DFT results

formula, space group, case, theory, remark, result, observed
alpha-cristobalite SiO2, P41212, "(100) surface, 7.4 Å film", LDA, -, valence band maximum below the vacuum level 8.16 eV, SiO2 (amorphous): ionisation energy = 9.4 eV
HfNI, R-3m, "sheet, 2 layers", PBE+D3(BJ), -, valence band maximum below the vacuum level 4.96 eV, -
SnAsSe3, R-3, -, rev-vdW-DF2, -, computed VBM–CBM gap 0.22 eV, -
Ga2Al2SiGeO10, P1, -, MACE-MPA-0 (machine-learned potential), -, mixing enthalpy with respect to Pc GaAlGeO5 and Pc GaAlSiO5 1.083 meV atom⁻¹, -
InGaAlP3, C2221, "(110) surface, 15.9 Å film", HSE06@PBE, -, valence band maximum below the vacuum level 5.56 eV, -
Hf2Zr2N3, R3m, "carbon at the nitrogen position (CN) (next to 3 Hf and 3 Zr), -0.8% biaxial strain in the (0001) plane (indexed on the ordered cell), 1 in 12", GGA-PBE, "doubtful: the average over energy may be far from the value at the Fermi level itself, and can even change the other way", "near-Fermi-level density of states (DOS, window half-width ≈ 0.4 eV) 0.456 states/eV per atom", -
In2AlAs2Sb, Imm2, "lead at the indium position (PbIn) (next to 4 As), 1/10 substitution", PET-MAD-S 1.6 (machine-learned potential), -, substitutional energy 1.18 eV, -
α-TiO (100) surface, -, 12.3 Å thick, WC, -, work function φ 2.60 eV, TiO (phase not stated): work function = 4.7 eV (photoemission spectroscopy)
NiSe, -, "(11-20) thin film, around 10 angstroms thick, outermost selenium swapped out for tellurium", GGA-PBEsol, -, computed VBM–CBM gap 0.00 eV, -
Al4In4Sb7As, Fmm2, -, PET-OMAD-S (machine-learned potential), -, G_Hill 23.45 GPa; Young's modulus (Voigt–Reuss–Hill average) 60.37 GPa; Γ-point frequency of the computational cell's topmost phonon branch 308.9 cm^-1; mixing enthalpy with respect to Fmm2 In8Sb7As and Fmm2 Al8Sb7As 8.744 meV atom⁻¹; Poisson's ratio (Hill) 0.287; estimated Vickers hardness (empirical correlation) 3.541 GPa, -
wurtzite GaP (10-10) surface, P6_3mc, 13.4 Å thick, PBE+D3(BJ), -, electron affinity χ 3.78 eV, GaP (F-43m): electron affinity = 4 eV (300 K)
Mo2SSe3, P3m1, "Sb substituting for Se (site 2 of 3), 1 in 12", LDA, -, computed largest energy gap near the Fermi level 0.467 eV; computed ε(lowest unoccupied) − ε(highest occupied) 0.000 eV, -
Hg2Zn3S5, Cm, "neutral sulfur-site vacancy (VS) (site 2 of 5), relative to the pure elements, supercell of 30 atoms", MACE-MPA-0 (machine-learned potential), -, defect formation energy 3.67 eV, -
CoB (001) surface, Pnma, 5.9 Å thick, GGA-PBE, -, "near-Fermi-level density of states (DOS, window half-width ≈ 0.2 eV) 0.896 states/eV per atom", -
HfSnWGeO8, Imm2, -, GGA-PBEsol, -, enthalpy of formation -2.13 eV per atom, -
MoCrB2, I4_1md, -, GGA-PBE, -, "near-Fermi-level density of states (DOS, window half-width ≈ 0.2 eV) 0.487 states/eV per atom", -
SnSiGe2 (001) surface, C2/m, 14.2-Å-thick slab passivated with hydrogen, GGA-PBE, -, "distance between the slab's top and bottom atomic planes, not counting H 13.71 Å; d_min (non-H atoms only) 2.417 Å", -
cubic BAs (110) surface, -, 6.8 Å thick, PBE0@PBE, -, computed lowest direct bandgap 3.099 eV, "bulk BAs (zinc blende, F-43m): smallest direct gap = 4.12 eV (300 K, spectroscopic ellipsometry)"
SiGe, P-6m2, "indium at the silicon position (InSi), 1/18 substitution", r²SCAN, doubtful: it includes the strain energy of another functional's geometry, substitutional energy 0.92 eV, -
Tl2WCl6 (110) surface, Fm-3m, 14.2 Å thick, GGA-PBE, -, mean nearest-neighbour distance 2.596 Å; vertical distance between the film's topmost and bottommost nuclei 13.88 Å; closest atom–atom distance 2.356 Å, -
GaAlNP, R3m, -, GGA-PBE, -, lowest optical phonon frequency at Γ (imaginary shown as negative) 116.2 cm^-1, -
Ru2Rh (001) surface, C2/c, 4.2 Å thick, GGA-PBE, doubtful: it includes the strain energy of another functional's geometry, surface energy γ 2.34 J m-2, -
wurtzite BP, -, "germanium at the phosphorus position (GeP), 1/18 substitution", GFN1-xTB (tight binding), -, computed largest energy gap near the Fermi level 2.310 eV; computed ε(lowest unoccupied) − ε(highest occupied) 0.000 eV, undoped BP (F-43m): band gap = 2.1 eV
Cu2InGaW4O16, C2, -, CHGNet 0.3.0 (machine-learned potential), -, transverse sound velocity vt of the polycrystalline aggregate 2.104 km/s; Debye temperature ΘD from the average sound velocity 309.2 K, -